HSE06@PBE run on AsP, 2D form finished: EA = 3.64 eV
PBEsol run on SrPd2AsSb in I4mm finished: mean density of states in a window of roughly ±0.2 eV centred on E_F = 0.384 states/eV per atom
PBEsol run on CoCuGeSi in Pmc2_1, +1.2% [010] uniaxial strain finished: cell volume per atom = 13.0 Å^3/atom
GW (G₀W₀@PBE) run on ordered Sn0.25Ge0.25Si0.5O2 in C2, +1.6% [100] uniaxial strain finished: calculated band-gap energy = 6.29 eV
HSE06 run on CuLiO in Cmme finished: calculated band-gap energy = 2.30 eV
PBE run on 27R-SiC in R3m, -0.75% uniaxial strain along [1-100] finished: strain energy per atom = 0.870 meV/atom, stress along the uniaxial loading direction (positive for tension) = -3.486 GPa
r2SCAN run on YAlO3 (yttrium orthoaluminate) in R32, 6 GPa finished: calculated smallest direct gap = 4.992 eV
PBE+D3(BJ) run on HfSiTe (hafnium silicon telluride) in P4/nmm, +3% [110] uniaxial strain finished: strain energy per atom = 8.966 meV/atom, stress along the uniaxial loading direction (positive for tension) = 4.146 GPa
PBE+D3(BJ) run on ordered AlTe0.25Se0.5S0.25 in P3 finished: electron effective mass m* = 0.49 mₑ
PBE run on FePtNi4 in P3m1 finished: net magnetic moment μ = 0.91 μ_B/atom
PBE run on NbO6RuSr2 in I4/m, -1% (001) biaxial strain finished: a-axis lattice constant = 5.590 Å, length of lattice vector c = 8.102 Å, mass per unit volume = 6.104 g/cm3, mean nearest-neighbour (NN) spacing = 2.121 Å, shortest Ru–neighbor distance in the first coordination shell = 2.012 Å, distance from ruthenium to the furthest atom in its first coordination sphere = 2.044 Å
r2SCAN run on Al3NPAs in P3m1, +2% biaxial strain in the (0001) plane, other dimensions held finished: calculated band-gap energy = 0.00 eV
PBEsol run on Ca2TiSnO6 in Amm2 finished: formation energy = -2.68 eV/atom
r2SCAN run on ordered NiSi0.25Ge0.75 in Pm, biaxially strained by +2% in the (001) plane, cell otherwise fixed finished: mean nearest-neighbour (NN) spacing = 2.331 Å, shortest Ni–neighbor distance in the first coordination shell = 2.277 Å, distance from nickel to the furthest atom in its first coordination sphere = 2.872 Å
LDA run on O5TaV in Pm, 12 GPa finished: cell volume per atom = 10.6 Å^3/atom; vs measured: O5TaV (Pnma) at ambient pressure: volume 16.19 Å³/atom (diffraction)
PBE run on Sr3Ru2O7 in I4/mmm, +1% uniaxial strain along [100] finished: mean density of states in a window of roughly ±0.4 eV centred on E_F = 0.383 states/eV per atom, spin polarization around the Fermi energy = -28.70 %, highest spin magnetic moment among all atomic sites = 1.083 μB, stress along the uniaxial loading direction (positive for tension) = 2.374 GPa
MACE-MPA-0 (machine-learned potential) run on ordered Cd0.5Hg0.5O in P4/mmm, +2.4% (001) biaxial strain finished: cell volume per atom = 14.6 Å^3/atom; vs measured: unstrained Cd0.5Hg0.5O (C2/m): volume 15.04 Å³/atom (diffraction)
LDA run on Ca3GeS in Imma finished: cell volume per atom = 27.1 Å^3/atom
r²SCAN+D3(BJ) run on ordered GaSe0.625S0.375 in P3m1, +0.5% (0001) biaxial strain finished: calculated band-gap energy = 1.48 eV
PBE run on SrSi2 (strontium disilicide) in P4_132, +2.25% (001) biaxial strain finished: cell volume per atom = 23.9 Å^3/atom; vs measured: unstrained SrSi2 (P4332): volume 23.26 Å³/atom (diffraction)
PET-MAD-S 1.6 (machine-learned potential) run on ordered In0.5Ga0.5N in Cm finished: cell volume per atom = 13.4 Å^3/atom
PBE run on S5SbTa in I4mm finished: formation energy = -0.19 eV/atom
PBEsol run on Hg3B2Ge3C2 in P-6m2, on the lattice of Zn3B2Ge3C2 finished: mean density of states in a window of roughly ±0.2 eV centred on E_F = 0.234 states/eV per atom
PBEsol run on MoNb in R-3m finished: cell volume per atom = 16.8 Å^3/atom